{"formula": "GeTe", "sg": "Pmma", "xc": "r2SCAN+D3(BJ)", "cell volume per atom [Å3/atom]": 34.2, "experiment": "GeTe (Fm-3m): volume = 26.81 Å³/atom (diffraction)"}
{"formula": "WCo5", "sg": "Cmmm, #65", "case": "+2.4% biaxial strain in the (001) plane", "xc": "PBEsol", "cell volume per atom [Å3/atom]": 11.1}
{"formula": "beta-acetonitrile (C2H3N)", "case": "at 1 GPa", "xc": "r2SCAN+D4", "cell volume per atom [Å3/atom]": 9.0, "experiment": "C2H3N (Cmc21) at ambient pressure: volume = 10.74 Å³/atom (206 K, diffraction)"}
{"formula": "BaVCl6", "sg": "R-3", "case": "spins parallel", "xc": "PBEsol", "cell volume per atom [Å3/atom]": 23.4}